We ran HSE06 on half-Heusler TaIrSn and found that its elastic stiffness constant C$_{44}$ is 96.04 GPa, its isotropic Poisson ratio (VRH) is 0.308, its longitudinal wave velocity of the polycrystalline aggregate is 4.830 km s⁻¹, its speed of sound (shear waves, polycrystal) is 2.542 km s⁻¹ and its θ$_D$ from the mean sound velocity is 313.8 K.
When CS$_2$ (carbon disulfide) (R$\bar{3}$c, rhombohedral) is calculated with HSE06+D3(BJ) (remark: without LO-TO splitting), the maximum zone-center phonon frequency (no LO-TO splitting) is 1595 cm^-1. Measurements on CS2 (Cmce) find a highest zone-centre phonon of 1530 cm⁻¹ (ATR infrared).
We ran LAK on Ta$_2$BeNb$_3$ (R$\bar{3}$m, rhombohedral) (remark: doubtful: it includes the strain energy of another functional's geometry) and found that its E$_{form}$ is 0.21 eV per atom.
When CdHgC$_4$N$_4$Se$_3$S (P1, triclinic) is calculated with PBEsol, the wavenumber of the lowest-lying optical phonon at the Brillouin zone centre (negative if imaginary) is 34.97 cm^-1.
We ran optB86b-vdW on WMoSiGe$_3$ (Amm2, orthorhombic) and found that its density of electronic states g(E) within roughly 0.2 eV on either side of the Fermi level is 0.211 states/eV per atom.
We ran r2SCAN on Fr$_2$Tl$_2$I$_3$Br (Pm, monoclinic) and found that its E$_{form}$ is -1.38 eV per atom.
We ran PBEsol+D3(BJ) on TlCl$_2$Br (Cm, monoclinic) (under 4.5 GPa) and found that its cell volume per atom is 23.5 A^3/atom.
When LaCuZnAl$_2$ (I$\bar{4}$m2, tetragonal) (cell parameters taken from LaAuZnAl$_2$) is calculated with PBEsol, the density of electronic states g(E) within roughly 0.2 eV on either side of the Fermi level is 0.456 states/eV per atom, the unscreened plasma energy averaged over polarisation directions is 5.090 eV, the bare in-plane plasma frequency ω$_p$,ab is 4.907 eV, the intraband plasma frequency ω$_p$ (E ∥ c) is 5.438 eV, the directionally averaged resistivity–mean free path product is 13.33 10⁻¹⁶ Ω m² and the resistivity–mean free path product in the basal plane is 14.34 10⁻¹⁶ Ω m².
When Ba2In2O5 (Ima2) (-1% biaxial strain in the (001) plane) is calculated with r2SCAN, the cell volume per atom is 16.8 A^3/atom. In the lab, unstrained Ba2In2O5 (Ima2) shows a volume of 16.97 Å³/atom (diffraction).
We ran HSE06 on BaPbCdO$_2$Cl$_2$ (Cm, monoclinic) and found that its calculated bandgap energy is 3.91 eV.
We ran PBEsol on Ba$_2$CuNiGe$_6$ (Amm2, orthorhombic) (cell parameters taken from Ba$_2$CuAgGe$_6$) (remark: without LO-TO splitting) and found that its maximum zone-center phonon frequency (no LO-TO splitting) is 198 cm^-1.
When BaO (barium oxide) (P6$_3$/mmc, hexagonal) (hexagonal wurtzite as starting point) is calculated with LDA, the cell volume per atom is 23.6 A^3/atom.